Q: What does PBE give for Al₆Sb₅P in #8 (remark: doubtful)?
A: The static dielectric constant is 13.2.

Task: estimate the PBE result for Al₃SbP₂ in #9 (remark: doubtful).
Answer: static dielectric constant 11.8

Task: estimate the PBEsol result for yttrium tantalate in #4.
Answer: static dielectric constant 23.3

Q: What does PBEsol give for xenotime yttrium phosphate in #141?
A: The static dielectric constant is 9.0.
Experiment gives YPO4 (I41/amd) a static permittivity of 8.1 (xenotime, natural mineral).

Q: What does PBEsol give for hafnium titanate in #4?
A: The static dielectric constant is 25.7.
Measurements on HfTiO4 (Pbcn) find a static permittivity of 33.3 (ceramic, quenched (high) form).

Task: estimate the r²SCAN result for ThOSe in P4/nmm (remark: doubtful).
Answer: static dielectric constant 24.9

Q: What does PBEsol give for AlGaIn₃P₅ in #44 (remark: doubtful)?
A: The static dielectric constant is 13.3.

Q: What does r²SCAN give for hexagonal antiperovskite Ba₃NBi (remark: doubtful)?
A: The static dielectric constant is 34.4.

Task: estimate the PBE result for PbAs₂O₆ in #162.
Answer: static dielectric constant 19.4

Task: estimate the r²SCAN result for sulvanite-type copper tantalum sulfide.
Answer: static dielectric constant 6.1

Q: What does PBEsol give for orthorhombic calcium bromide?
A: The static dielectric constant is 7.6.

Task: estimate the PBEsol result for Au₃K₃Sb₂ in #166 (remark: doubtful).
Answer: static dielectric constant 19.7

Q: What does r²SCAN give for Cu₄Br₃Cl in #215 (remark: doubtful)?
A: The static dielectric constant is 7.3.

Q: What does PBEsol give for c-boron phosphide (remark: doubtful)?
A: The static dielectric constant is 9.5.
In the lab, it shows a static permittivity of 11.

Task: estimate the PBEsol result for TiTlKF₆ in #156.
Answer: static dielectric constant 18.4

Q: What does PBEsol give for Al₄P₃As in #38?
A: The static dielectric constant is 10.8.

Task: estimate the PBEsol result for α-NaS in P-62m.
Answer: static dielectric constant 7.2

Q: What does PBEsol give for zirconium germanate in #65?
A: The static dielectric constant is 24.4.

Task: estimate the PBEsol result for thorite (thorium silicate).
Answer: static dielectric constant 13.0

Q: What does PBE give for InAlSc₄N₆ in #12 (remark: doubtful)?
A: The static dielectric constant is 50.9.

Task: estimate the PBEsol result for MgGeO₂ in #6.
Answer: static dielectric constant 19.1

Q: What does r²SCAN give for Y₃Na₃Se₂S₄ in #2?
A: The static dielectric constant is 12.6.

Task: estimate the PBEsol result for NaK₃Se₂O₆ in #147.
Answer: static dielectric constant 8.0

Task: estimate the PBEsol result for Sn₂BiNaO₆ in #146.
Answer: static dielectric constant 18.7

Q: What does PBEsol give for Y3BiO4Se2 in Amm2?
A: The static dielectric constant is 35.7.

Task: estimate the PBE result for InScN₂ in #166.
Answer: static dielectric constant 47.5

Q: What does PBE give for InScYN₃ in #107 (remark: doubtful)?
A: The static dielectric constant is 121.5.

Q: What does PBEsol give for Mg₃CdO₄ in #38?
A: The static dielectric constant is 6.7.

Q: What does PBEsol give for Sr2ZnN2 in Fmmm (remark: doubtful: it relaxed to a cell whose proportions differ from the given one's by over 8%)?
A: The static dielectric constant is 17.4.

Q: What does PBEsol give for Sr2ScVO6 in I4/m?
A: The static dielectric constant is 135.3.

Task: estimate the PBEsol result for NbTaLi₂O₆ in #146.
Answer: static dielectric constant 40.8

Task: estimate the PBEsol result for AlSb in F-43m (remark: doubtful).
Answer: static dielectric constant 13.3
As measured, it has a static permittivity of 11 (zincblende).